Simulation summary

- Mg₃Sn₅ [Pmmm]: r²SCAN (remark: doubtful) density of states within about 0.2 eV of the Fermi level 0.430 states/eV per atom
- C4H4Cl2HgN2O [P21/c]: LDA theoretical band gap 2.9 eV
- AgTmSe2 [R-3m]: SevenNet-l3i5 (machine-learned potential) (remark: doubtful: it relaxed to a cell whose proportions differ from the given one's by over 8%) bulk modulus 57 GPa
- δ-gallium selenide [P6₃mc], uniaxial [11̄00] strain of -1.2%: PET-OMAD-S+D3(BJ) (machine-learned potential) volume 23 Å³ per atom [experiment: unstrained GaSe (P63mc): volume 24.41 Å³/atom (diffraction)]